| Compound | Symmetry | Theory | Remark | Result | lab value |
|---|---|---|---|---|---|
| GeSi₂ | P3m1 | PBEsol | - | polycrystalline shear modulus in the Voigt-Reuss-Hill approximation 59.00 GPa; Hill-averaged Young's modulus 143.9 GPa; C11 172.1 GPa; C12 47.10 GPa; C13 37.52 GPa | - |
| SC16 GaAs | Pa-3 | RPBE | - | polycrystalline shear modulus in the Voigt-Reuss-Hill approximation 38.28 GPa; Hill-averaged Young's modulus 92.36 GPa; C11 101.6 GPa; C12 27.83 GPa; C44 39.22 GPa; ν_VRH 0.206 | GaAs (F-43m): shear modulus = 46.6 GPa, Young's modulus = 116 GPa, Poisson's ratio = 0.24 |
| anatase-type SnO2 | I41/amd | PW91 | - | polycrystalline shear modulus in the Voigt-Reuss-Hill approximation 40.03 GPa; Hill-averaged Young's modulus 108.4 GPa; C11 241.6 GPa; C12 53.35 GPa; C13 92.71 GPa | SnO2 (P42/mnm): Young's modulus = 236 GPa (298 K); SnO2 (rutile, P42/mnm): shear modulus = 101.8 GPa |
| Cd₂Zn₂S₃Se | P3m1 | SevenNet-0 (machine-learned potential) | - | polycrystalline shear modulus in the Voigt-Reuss-Hill approximation 17.36 GPa; Hill-averaged Young's modulus 47.28 GPa; C11 80.25 GPa; C12 45.21 GPa; C13 40.41 GPa; C33 102.9 GPa | - |
| Cu₆AlSn | Pmm2 | SevenNet-l3i5 (machine-learned potential) | - | polycrystalline shear modulus in the Voigt-Reuss-Hill approximation 29.30 GPa; Hill-averaged Young's modulus 81.51 GPa | - |
| Y₂Sc₃N₅ | C2/m | PET-OMAD-S (machine-learned potential) | - | polycrystalline shear modulus in the Voigt-Reuss-Hill approximation 137.5 GPa; Hill-averaged Young's modulus 327.7 GPa | - |
| CoPdNi₆ | P4/mmm | PET-OMat-S (machine-learned potential) | - | polycrystalline shear modulus in the Voigt-Reuss-Hill approximation 86.99 GPa; Hill-averaged Young's modulus 227.1 GPa; C11 264.8 GPa; C12 159.2 GPa; C13 158.9 GPa; C33 268.0 GPa | - |
| CdO | P63mc | PBE | - | polycrystalline shear modulus in the Voigt-Reuss-Hill approximation 18.52 GPa; Hill-averaged Young's modulus 52.08 GPa; C11 120.1 GPa; C12 86.65 GPa; C13 72.87 GPa; C33 126.5 GPa | - |
| LaLu₃S₄ | Pm-3m | PBE | - | polycrystalline shear modulus in the Voigt-Reuss-Hill approximation 37.98 GPa; Hill-averaged Young's modulus 100.5 GPa; C11 234.7 GPa; C12 24.52 GPa; C44 16.06 GPa; ν_VRH 0.323 | - |
| ordered Si₂.₅Ge₀.₅C₂ | I-4 | PET-OMAD-S+D3(BJ) (machine-learned potential) | - | polycrystalline shear modulus in the Voigt-Reuss-Hill approximation 102.8 GPa; Hill-averaged Young's modulus 259.5 GPa; C11 302.4 GPa; C12 118.1 GPa; C13 132.7 GPa; C33 265.6 GPa | - |
| Ba₂TaSnO₆ | P4/mmm | SevenNet-l3i5 (machine-learned potential) | - | polycrystalline shear modulus in the Voigt-Reuss-Hill approximation 63.94 GPa; Hill-averaged Young's modulus 161.0 GPa; C11 181.0 GPa; C12 66.64 GPa; C13 66.00 GPa; C33 253.7 GPa | - |
| MnCl₂ | P4₂/nmc | PBE+D3(BJ) | not the ground state | polycrystalline shear modulus in the Voigt-Reuss-Hill approximation 6.44 GPa; Hill-averaged Young's modulus 17.21 GPa; C11 38.13 GPa; C12 10.35 GPa; C13 15.13 GPa; C33 15.92 GPa | - |
| InGaN2 | P4/mmm | PBEsol | - | polycrystalline shear modulus in the Voigt-Reuss-Hill approximation 115.0 GPa; Hill-averaged Young's modulus 287.9 GPa; C11 367.6 GPa; C12 69.72 GPa; C13 140.1 GPa; C33 303.2 GPa | - |
| chalcopyrite AgGaTe₂ | - | LDA | - | polycrystalline shear modulus in the Voigt-Reuss-Hill approximation 19.75 GPa; Hill-averaged Young's modulus 52.76 GPa; C11 71.70 GPa; C12 45.76 GPa; C13 45.14 GPa | - |
| Au₂PdIn | P4/mmm | PET-MAD-S 1.6 (machine-learned potential) | - | polycrystalline shear modulus in the Voigt-Reuss-Hill approximation 21.40 GPa; Hill-averaged Young's modulus 60.51 GPa; C11 140.3 GPa; C12 115.1 GPa; C13 103.0 GPa; C33 134.9 GPa | - |
| NaPdPSe₄ | I4/mcm | PET-OMAD-S (machine-learned potential) | - | polycrystalline shear modulus in the Voigt-Reuss-Hill approximation 10.22 GPa; Hill-averaged Young's modulus 26.08 GPa; C11 22.03 GPa; C12 10.65 GPa; C13 8.36 GPa; C33 109.1 GPa | - |